compound, symmetry, system, functional, volume [Å³ per atom], experiment
cubic MoOS, F-43m, -, PET-OMat-S (machine-learned potential), 14.4, -
HfTi3N4, Cmmm, -, r2SCAN, 10.1, -
trigonal ordered W0.375Mo0.625N, P-3m1, at 6 GPa, PBEsol, 9.7, -
tetragonal GeO4Zr, P-4m2, -, rigid-ion Morse (force field), 10.9, GeO4Zr (I41/a): volume = 10.41 Å³/atom (diffraction)
tetragonal intermetallic AgCu, P4/mmm, -, MS2, 14.0, -
rhombohedral ordered In0.75Ga0.25P, R3m, -, r2SCAN, 24.3, -
InGaPSb, P3m1, +1% biaxial strain in the (0001) plane, PBEsol, 27.3, -
trigonal ordered WSe1.75Te0.25, P3m1, -1.5% biaxial strain in the (0001) plane, PBE+D3(BJ), 19.9, -
orthorhombic ordered Hf0.75Zr0.25O2, Pmm2, -, SevenNet-l3i5 (machine-learned potential), 11.4, -
cubic intermetallic LiIrZn2, Fm-3m, -, PBEsol, 13.2, -
orthorhombic intermetallic TiNbRu2, Pmma, +1% biaxial strain in the (001) plane, PET-OMAD-S (machine-learned potential), 14.9, -
orthorhombic As2Ga3Sb, Imm2, -2% biaxial strain in the (100) plane, MACE-MPA-0+D3(BJ) (machine-learned potential), 24.0, -